Simulation summary

As measured, GeBi4Te7 (P-3m1) has a formation enthalpy of -191 kJ/mol. SCAN predicts that GeBi₄Te₇ (space group P3̄m1) (remark: doubtful: it includes the strain energy of another functional's geometry) has an E_form of -0.14 eV atom⁻¹.
r2SCAN gives O3-NaRhO2 (space group R-3m) (remark: doubtful) a harmonic mean of the directional hole effective masses of 4.279 m_0.
LDA+SOC predicts that Al4P3As (space group P-4m2) has a harmonic mean of the directional hole effective masses of 0.324 m_0.
PET-OMat-S (machine-learned potential) predicts that ZnCdS₂ (space group P3m1) (uniaxially strained by -2.4% along [11̄00]) has an average volume per atom of 22.9 Å3/atom.
SevenNet-l3i5 (machine-learned potential) gives SnGeC₁₄ (space group P4̄m2) a G_VRH of 175.5 GPa, a VRH Young's modulus of 426.1 GPa, a second-order elastic constant C11 of 494.0 GPa, a second-order elastic constant C12 of 57.86 GPa, a second-order elastic constant C13 of 177.3 GPa and a second-order elastic constant C33 of 427.4 GPa.
PET-OMAD-S (machine-learned potential) gives TaTiSi₂ (space group Pmm2) (remark: doubtful: it relaxed to a cell whose proportions differ from the given one's by over 8%) a G_VRH of 70.75 GPa and a VRH Young's modulus of 185.0 GPa.
GFN1-xTB (tight binding) predicts that Zr₃HfSe₈ (space group P3̄m1) (under biaxial strain of +1% in the (0001) plane) (remark: doubtful: it relaxed to a cell whose proportions differ from the given one's by over 8%) has a ΔE vs. the undeformed cell of 1.492 meV/atom and an average in-plane stress (σ_xx + σ_yy)/2 (tensile > 0) of 0.932 GPa.
PBE predicts that divanadium pentoxide (V₂O₅) (space group I4/mmm) (at 5 GPa) has a DOS within ~0.2 eV of E_F of 0.290 states/eV per atom.
MACE-MPA-0 (machine-learned potential) predicts that vanadium difluoride (VF₂) (space group P4₂/mnm) (+1% biaxial strain parallel to (001), zero out-of-plane strain) has a ΔE vs. the undeformed cell of 1.033 meV/atom and an average in-plane stress (σ_xx + σ_yy)/2 (tensile > 0) of 1.246 GPa.
PBE gives Fe₂PBi (space group P6̄m2) (at 5 GPa) (remark: doubtful) an average volume per atom of 15.1 Å3/atom.
PBE gives SnCs₄O₄ (space group C2/c) a d_avg (Cs site to first-shell neighbours) of 3.136 Å.
PBE gives Co5Cu (space group P-3m1) (+1.6% biaxial strain in the (0001) plane) a DOS within ~0.2 eV of E_F of 1.083 states/eV per atom, a spin polarization ratio near the Fermi energy of -70.62 %, a largest local magnetic moment (spin contribution) of 1.681 Bohr magnetons and an average in-plane stress (σ_xx + σ_yy)/2 (tensile > 0) of 6.120 GPa.
CHGNet 0.3.0 (machine-learned potential) gives HfZrMo4 (space group F-43m) (-3% uniaxial strain along [001]) a ΔE vs. the undeformed cell of 2.157 meV/atom and a uniaxial stress σ (positive in tension) of -1.255 GPa.
PBE predicts that W₃GeSi₅ (space group Imm2) (under biaxial strain of -1.6% in the (001) plane) has a unit-cell parameter a of 3.197 Å, a lattice constant b of 9.602 Å, a c of 7.982 Å, a mass per unit volume of 10.36 g/cm3, an average distance from each atom to its closest neighbor of 2.596 Å and a shortest Ge–neighbor distance in the first coordination shell of 2.649 Å.
Experimentally, MoPt2Si3 (Pmc21) has a volume of 14.57 Å³/atom (293 K, diffraction). LDA gives MoPt2Si3 (space group Pmc21) an average volume per atom of 14.4 Å3/atom.
RPBE gives antifluorite sodium monosulfide (space group Fm3̄m) (under biaxial strain of -1.6% in the (001) plane) a ΔE vs. the undeformed cell of 2.308 meV/atom and an average in-plane stress (σ_xx + σ_yy)/2 (tensile > 0) of -0.929 GPa.